Within r²SCAN, ScPtCu₂ (space group Pmmn) is found to have a calculated band gap of 0.00 eV.
monoclinic LiYO₂ (space group P2₁/c) was studied in r²SCAN, where its calculated band gap equals 4.85 eV.
Within G0W0 with spin-orbit coupling, Cd₃GaSbTe₃ (space group R3m) is found to have a calculated band gap of 0.85 eV.
Within DD-RSH-CAM with spin-orbit coupling, K₃SbS₄ (space group Cmc2₁) is found to have a calculated band gap of 4.60 eV.
Within HSE, K₂MgSnS₄ (space group I4̄) is found to have a calculated band gap of 3.65 eV.
BaMg₂Sb₂ (space group P3̄m1) was studied in HSE, where its calculated band gap equals 1.36 eV.
Within HSE, Na₂SiO₃ (space group Cmc2₁) is found to have a calculated band gap of 5.75 eV.
Ag₈Cd₄PdGe₃Te₁₂Se₄ (space group Cm) was studied in HSE, where its calculated band gap equals 0.00 eV.
Within HSE, BS (space group P6₃/mmc) is found to have a calculated band gap of 2.60 eV. In the lab, BS (rhombohedral layered r-BS, R-3m) shows a band gap of 3.1 eV (powder, 300 K, UV-visible absorption spectroscopy).
C4N6 (space group Cmce) was studied in HSE, where its calculated band gap equals 3.00 eV.
Cu₂SnSeS₂ (space group Cmc2₁) was studied in HSE06+D3, where its calculated band gap equals 0.87 eV.
WSb₂O₆ (space group Fmm2) was studied in HSE, where its calculated band gap equals 3.13 eV. When WSb2O6 (P-1) is measured, the band gap is 2.38 eV (nanostructure, UV-vis absorption edge of a suspension).
Within HSE, ordered Hg₀.₇₅Zn₀.₂₅Te (space group I4̄2m) is found to have a calculated band gap of 0.41 eV.
BaGeSi₃O₉ (space group P6̄c2) was studied in HSE, where its calculated band gap equals 6.06 eV.
Co₃Al₂B₂ (space group Cmmm) (without spin polarization) was studied in r²SCAN+rVV10, where its calculated band gap equals 0.00 eV.
monoclinic Li₂CO₃ was studied in r²SCAN, where its calculated band gap equals 5.80 eV. Experimentally, Li2CO3 (C2/c) has an optical gap of 7.5 eV (roughly, between 7.1 and 7.6 eV by the onset's assumed shape, at 295 K, by reflection electron energy loss spectroscopy).